First-principles data

## HfTaIr6 (Fm-3m)
MS1 results
density of electronic states g(E) within roughly 0.2 eV on either side of the Fermi level: 0.513 states/eV per atom

## orthorhombic CSe₂ (Cmce), at 0.5 GPa
r2SCAN+D3(BJ) results
atomic volume: 27.2 Å3/atom

## orthorhombic Zn₆RuFe (Cmcm), +1.5% shear strain between [010] and [001]
PBEsol results
density of electronic states g(E) within roughly 0.4 eV on either side of the Fermi level: 0.360 states/eV per atom
maximum site-projected spin moment: 2.059 μB
total energy per atom referenced to zero strain: 0.800 meV per atom
tangential stress: 1.313 GPa

## orthorhombic Ge₃Si₂ (Imma)
HSE06 results
remark: doubtful: it includes the strain energy of another functional's geometry
formation enthalpy: 0.01 eV atom⁻¹

## triclinic C₄₈H₂₀Cl₄ (P1̄), at 2 GPa
DD-r2SCANH results
theoretical band-gap energy: 3.01 eV

## trigonal InAu₂PdCo (P3m1), +1% uniaxial strain along [0001]
HISS results
density of electronic states g(E) within roughly 0.4 eV on either side of the Fermi level: 0.326 states/eV per atom
maximum site-projected spin moment: 2.057 μB
total energy per atom referenced to zero strain: 0.884 meV per atom
σ (uniaxial, tension positive): 1.341 GPa

## orthorhombic GaTlLi₂Se₄ (Aem2)
r2SCAN results
direction-averaged hole mass mh (harmonic mean): 0.771 m_0

## triclinic ZnCaBaSe₃ (P1), P1 order with 61% unlike pairs
MACE-MPA-0 (machine-learned potential) results
formation enthalpy: -1.55 eV atom⁻¹

## monoclinic LiLuBaTe₃ (P2₁/m)
r2SCAN results
effective mass of electrons: 0.39 m_0

## rhombohedral TiBi₂SrO₆ (R3), at 12 GPa
MACE-MPA-0 (machine-learned potential) results
atomic volume: 13.8 Å3/atom

## triclinic SnAg₂BaSe₃Te (P1), -1% biaxial strain in the (001) plane
r2SCAN results
longest Te bond length in the first coordination shell: 3.101 Å
strain perpendicular to the (001) plane: 0.724 %

## orthorhombic Cu₂BeGeS₄ (Ama2)
SevenNet-0 (machine-learned potential) results
G_Hill: 27.00 GPa
E_VRH: 72.25 GPa
Γ-point frequency of the computational cell's topmost phonon branch: 506.2 cm⁻¹
relative energy vs. I4̄ ordering: 29.91 meV per atom
VRH Poisson's ratio: 0.338
isotropic aggregate VP: 5.279 km/s

## Cd5Cu (Pmmm)
WC results
remark: doubtful: it includes the strain energy of another functional's geometry
total energy with respect to the P4/mmm structure: -8.62 meV per atom

## monoclinic VBaO₃ (P2₁/m), on the lattice of SrVO3
B1WC results
magnetization M: 0.20 μ_B/atom

## beta-BiI (C2/m)
r2SCAN+D3(BJ) results
formation enthalpy: -0.51 eV atom⁻¹
experiment: formation enthalpy -13.33 kcal/mol (298 K)

## rhombohedral V₂TaN₃ (R32)
PET-MAD-S 1.6 (machine-learned potential) results
C44: 224.1 GPa
VRH Poisson's ratio: 0.178
isotropic aggregate VP: 8.066 km/s
transverse wave speed cT in a polycrystalline solid: 5.049 km/s
θD^el: 785.0 K

## trigonal In₂MgS₃ (P3̄m1), on the lattice of MgY2S3
PBEsol+U results
density of electronic states g(E) within roughly 0.2 eV on either side of the Fermi level: 0.367 states/eV per atom

## orthorhombic Mn₅Pd₄ (Immm)
MACE-MPA-0 (machine-learned potential) results
remark: not the ground state; without LO-TO splitting
highest optical phonon frequency at Γ: 199 cm⁻¹

## monoclinic Ca₄H₆BrCl (C2/m), -1.5% uniaxial strain along [010]
HSE06 results
theoretical band-gap energy: 2.59 eV

## trigonal PbMg₂F₆ (P3̄1m)
PET-MAD-S 1.6 (machine-learned potential) results
lowest zone-centre optic mode frequency (negative when imaginary): 94.73 cm⁻¹

## tetragonal ZnRhSr₂N (P4/mmm)
HSEsol results
theoretical band-gap energy: 0.00 eV

## monoclinic Cr₂V₂C₃ (C2/m), +1% biaxial strain in the (001) plane
PBEsol results
theoretical band-gap energy: 0.00 eV

## orthorhombic BiYLa₂Sb (Pmc2₁)
PET-MAD-S 1.6 (machine-learned potential) results
bulk modulus: 50 GPa

## Ir8Li3MgGe4 (I4/mmm)
r2SCAN results
density of electronic states g(E) within roughly 0.4 eV on either side of the Fermi level: 0.209 states/eV per atom

## monoclinic Sn₂Hg₂Sr (P2₁/m)
LDA results
remark: doubtful: it includes the strain energy of another functional's geometry
formation enthalpy: -0.40 eV atom⁻¹

## orthorhombic FeUSe₃ (Cmcm)
HSE06 results
magnetization M: 0.40 μ_B/atom

## triclinic In₁₂C₂P₃N (P1), +1.2% biaxial strain in the (001) plane
r2SCAN results
length of lattice vector a: 6.428 Å
unit cell dimension b: 7.531 Å
lattice parameter c: 8.138 Å
theoretical density: 6.687 g/cm^3
mean nearest-neighbour distance: 2.463 Å
shortest center-to-vertex distance in the N coordination polyhedron: 2.365 Å

## orthorhombic Co₆Ge₅Al (Cmmm)
PBEsol results
isotropic aggregate VP: 5.345 km/s
transverse wave speed cT in a polycrystalline solid: 2.393 km/s
θD^el: 353.0 K

## V3GaC (Cmcm), at 1.5 GPa
rSCAN results
density of electronic states g(E) within roughly 0.2 eV on either side of the Fermi level: 0.569 states/eV per atom

## monoclinic Cu₂As₂O₇ (C2/m), -0.8% uniaxial strain along [001]
r2SCAN results
atomic volume: 12.3 Å3/atom
experiment: unstrained Cu2As2O7 (C2/c): volume 12.40 Å³/atom (293 K, diffraction)

## Mo7Al (Fm-3m)
PET-OMat-S (machine-learned potential) results
formation enthalpy: 0.23 eV atom⁻¹

## anatase-type ZrO2 (I41/amd)
GW (G0W0 from PBEsol) results
theoretical band-gap energy: 5.74 eV
experiment: ZrO2 (phase not stated): band gap 5.8 eV (indirect)